KPO3 (Pnma): calculated and measured properties

Volume: experiment: 17.11 Å³/atom (diffraction) | calculated: PBE 17.16 Å³/atom; HSE06 16.72 Å³/atom; r2SCAN 16.14 Å³/atom